Simulation summary

* trigonal Cs1 F6 Ti1 Tl1 (space group P312, no. 149), on the lattice of CsTlZrF6: B3PW91 computed min. direct gap 6.015 eV
* C54 niobium disilicide: DFT (r2SCAN) computed band gap E_g 0.00 eV [measured: NbSi2 (P6222): band gap = 0 eV (a metal, no gap)]
* tetragonal Au1 Sr4 Zn1 (space group P4/mmm, no. 123): vdW-DF3-opt1 ΔE_f -0.28 eV per atom
* Ti2GaN (space group R-3m), +2.25% shear strain between [1-100] and [0001]: DFT (r2SCAN) density of electronic states g(E) within roughly 0.2 eV on either side of the Fermi level 0.408 states/eV per atom, avg. Fermi velocity v_F 3.540 10⁵ m/s, E(ε) − E(0) 2.116 meV per atom, shearing stress (τ) 2.371 GPa
* rhombohedral Pt3 V1 Y2 (space group R-3m, no. 166): DFT (PBEsol) (remark: without LO-TO splitting) highest Γ-point phonon frequency 237 cm⁻¹
* rhombohedral Cd5 S1 Se4 (space group R3m, no. 160): Stillinger-Weber (force field) minimum optical phonon frequency ω_min at the Γ point (imaginary modes negative) 42.43 cm⁻¹
* Pd3CuAu2In6 (space group R-3): TM volume 20.3 A^3/atom
* hexagonal Se2 Sn1 Zn1 (space group P6₃mc, no. 186), on the lattice of SnZnS2: rVV10 density of electronic states g(E) within roughly 0.2 eV on either side of the Fermi level 0.059 states/eV per atom
* orthorhombic Ta3 W1 (space group Immm, no. 71): PET-OMAD-S (machine-learned potential) max. Γ phonon freq. (computed cell) 187.1 cm⁻¹
* cesium bismuth bromide perovskite, -3% biaxial strain in the (0001) plane: evGW0@r2SCAN (remark: doubtful: the step to a band edge, which was taken from another method's bands, may not hold here) computed band gap E_g 4.34 eV [measured: unstrained Cs3Bi2Br9 (layered vacancy-ordered triple perovskite, P-3m1): optical gap = 2.58 eV (powder, 300 K, diffuse reflectance)]
* rhombohedral Al1 Bi4 In3 (space group R3m, no. 160): PET-OMAD-S (machine-learned potential) ΔE_f 0.07 eV per atom
* cubic barium aluminum niobate (space group Fm-3m, no. 225): optPBE-vdW (remark: doubtful) orientationally averaged effective hole mass (harmonic average) 1.262 mₑ
* orthorhombic Hg1 S3 Se1 Zn3 (space group Amm2, no. 38): DFT (r2SCAN) volume 21.8 A^3/atom
* tetragonal potassium selenate (space group I4/mmm, no. 139): MACE-MPA-0 (machine-learned potential) bulk modulus B 35 GPa
* monoclinic Hg1 O6 Zn5 (space group C2/m, no. 12): hybrid DFT (HSE06) computed band gap E_g 1.12 eV
* rhombohedral Cs1 S2 Sc1 (space group R-3m, no. 166): vdW-DF volume 27.0 A^3/atom
* Au4S4I3Br (space group P1): rVV10 (remark: doubtful: it relaxed to a cell whose proportions differ from the given one's by over 8%) polycrystalline longitudinal sound velocity 2.498 km/s, speed of sound (shear waves, polycrystal) 1.349 km/s, Debye temperature from elastic constants 147.2 K
* monoclinic Al1 B2 Ga1 N4 (space group Pm, no. 6): DFT (r2SCAN) (remark: doubtful) CBM effective mass 0.77 mₑ
* Sr4OSe3 (space group Pmmm): DFT (r2SCAN) orientationally averaged effective hole mass (harmonic average) 0.632 mₑ
* orthorhombic Mg2 S5 Zn3 (space group Imm2, no. 44): DFT (PBEsol) (remark: without LO-TO splitting) highest Γ-point phonon frequency 367 cm⁻¹
* hexagonal Ag1 Au1 Rb2 Te2 (space group P-6m2, no. 187): hybrid DFT (HSE06) volume 34.7 A^3/atom
* orthorhombic Hf1 Sc2 Te4 (space group Cmmm, no. 65): DFT (PBEsol) volume 26.7 A^3/atom
* tetragonal Be1 Hg1 Te4 Zn2 (space group P-4m2, no. 115): M11-L CBM effective mass 0.21 mₑ
* hexagonal Ca1 Cu4 Pt1 (space group P-6m2, no. 187): hybrid DFT (HSE06) (remark: without LO-TO splitting) highest Γ-point phonon frequency 244 cm⁻¹
* La2Ag6AlGa3 (space group P-6m2): DFT (PBEsol) bulk modulus B 90 GPa
* tetragonal Hf1 In1 Zn1 Zr1 (space group I4/mmm, no. 139), at 5 GPa: rMS-RPBEl density of electronic states g(E) within roughly 0.2 eV on either side of the Fermi level 0.795 states/eV per atom
* Rb4Au4Se2TeS (space group Imm2), at 2 GPa: DFT (r2SCAN) distance from Te to its farthest first-shell neighbor 2.580 Å, relative change in volume ΔV/V_0 -10.11 %
* trigonal Ba3 S1 Te2 (space group P-3m1, no. 164): PET-OMAD-S (machine-learned potential) (remark: without LO-TO splitting) highest Γ-point phonon frequency 180 cm⁻¹
* monoclinic Cs2 Mg2 S4 Sr1 (space group C2/m, no. 12), +1.6% biaxial strain in the (001) plane, other dimensions held: hybrid DFT (HSE06) minimum optical phonon frequency ω_min at the Γ point (imaginary modes negative) 32.56 cm⁻¹
* SrCuAsF (space group P4/nmm): hybrid DFT (HSE06) ΔE_f -1.84 eV per atom
* cubic Pd1 Rh1 Y2 (space group Fm-3m, no. 225): optB88-vdW density of electronic states g(E) within roughly 0.2 eV on either side of the Fermi level 0.532 states/eV per atom, avg. Fermi velocity v_F 6.371 10⁵ m/s
* monoclinic N3 O1 S2 Sc6 (space group C2/m, no. 12): hybrid DFT (HSE06) ΔE_f -2.16 eV per atom